- cubic ZnTe: revPBE+D3 static relative permittivity 10.9; vs measured: static permittivity 10.1 (300 K)
- zabuyelite (Li2CO3): B3LYP static relative permittivity 5.2; vs measured: static permittivity 4.9 (monoclinic, at 166 kHz)
- TmFeO3 (space group Pnma): r²SCAN, with HSE06's ε∞ static relative permittivity 28.4
- γ-CuI: HSE06+D3 static relative permittivity 6.2; vs measured: static permittivity 6.5
- triclinic ZnBaP2O7 (space group P-1): HSE06+D3 static relative permittivity 8.7
- cubic Bi4Si3O12 (space group I-43d): LDA static relative permittivity 16.1; vs measured: static permittivity 13.7 (single crystal, dielectric measurement versus frequency)
- Ba5Ta4O15 (space group P-3m1): BLYP static relative permittivity 85.0; vs measured: static permittivity 30 (ceramic, at microwave frequencies)
- spinel CdCr2S4 (space group Fd-3m): revPBE+D3 (remark: D3 may have made this false) static relative permittivity 12.9; vs measured: static permittivity 9.79 (spinel, 300 K)
- monoclinic potassium molybdenum oxide K2Mo3O10 (space group C2/c): r²SCAN+rVV10 static relative permittivity 8.1; vs measured: static permittivity 5.6 (ceramic, microwave, sintered at 520 C)
- NiO (space group Fm-3m): r²SCAN+rVV10, with HSE06's ε∞ static relative permittivity 12.0; vs measured: static permittivity 11.9 (298 K)
- β-PbF2: PBE static relative permittivity 35.6; vs measured: static permittivity 29 (fluorite, single crystal, 298 K)
- rhombohedral KIO3 (space group R3m): revPBE+D3 static relative permittivity 9.1; vs measured: KIO3 (P1): static permittivity 16.9 (at 2 MHz)
- gamma-CuBr (space group F-43m): revPBE static relative permittivity 10.2; vs measured: static permittivity 7.9 (sphalerite)
- thenardite (Na2SO4): r2SCAN static relative permittivity 5.3; vs measured: static permittivity 7.9 (298 K)
- PrAlO3 (space group R-3c): r²SCAN+D4 static relative permittivity 23.1; vs measured: static permittivity 25 (approximate)
- perovskite KCoF3 (space group Pm-3m): PBEsol+U (remark: on the crystal relaxed again in that, with a U of 3.32 eV on Co) static relative permittivity 8.3; vs measured: static permittivity 7.01 (infrared reflectivity fit)
- orthorhombic SrN6 (space group Fddd): revPBE static relative permittivity 7.9; vs measured: static permittivity 8.3
- spinel CdCr2O4 (space group Fd-3m): PBE+D3 static relative permittivity 11.8
- double perovskite WMgBa2O6 (space group Fm-3m): r2SCAN static relative permittivity 20.2; vs measured: static permittivity 19 (complex perovskite, at microwave frequency)
- Cu3CdTi4O12 (space group Im-3): r²SCAN+D3, with HSE06's ε∞ static relative permittivity 160.0
- KTP-type RbTiO5As: RPBE static relative permittivity 18.8
- β-MoAg2O4: r²SCAN+D4 static relative permittivity 9.6; vs measured: static permittivity 8.08 (ceramic, microwave, sintered at 450 C)
- GdAlO3 perovskite (space group Pnma): B3LYP static relative permittivity 19.8; vs measured: static permittivity 18 (perovskite, ceramic, at microwave frequency)
- monoclinic calcium vanadium oxide CaV2O6 (space group C2/m): PBE (remark: it relaxed far from the starting structure) static relative permittivity 11.8; vs measured: static permittivity 10.2 (ceramic, microwave frequency)
- 8H hexagonal perovskite Ta3Ba4LiO12: r²SCAN+rVV10 static relative permittivity 33.1; vs measured: Ta3Ba4LiO12 (8H): static permittivity 28 (polycrystal, 298 K)
- Sr2YTaO6 (space group P21/c): PBE+D3 static relative permittivity 28.2; vs measured: Sr(Y0.5Ta0.5)O3 (alloy, perovskite): static permittivity 28 (ceramic, microwave frequency)
- olivine MnLiPO4: revPBE+D3 (remark: D3 may have made this false) static relative permittivity 9.8
- trigonal magnesium niobium oxide Mg4Nb2O9 (space group P-3c1): BLYP static relative permittivity 15.4; vs measured: static permittivity 12.4 (powder, microwave dielectric measurement)
- monoclinic ZrCa3Si2O9 (space group P2_1/c): BLYP static relative permittivity 13.2; vs measured: static permittivity 10.6 (cuspidine, ceramic, microwave frequency)
- orthorhombic TiBa2Ge2O8 (space group Cmm2): r²SCAN0 static relative permittivity 19.7
- rock-salt BaSe: HSE06+D3 static relative permittivity 11.5; vs measured: static permittivity 10.7
- KVO3 (space group Pbcm): HSE06+D3 static relative permittivity 11.2; vs measured: static permittivity 9.5 (single crystal, along Z)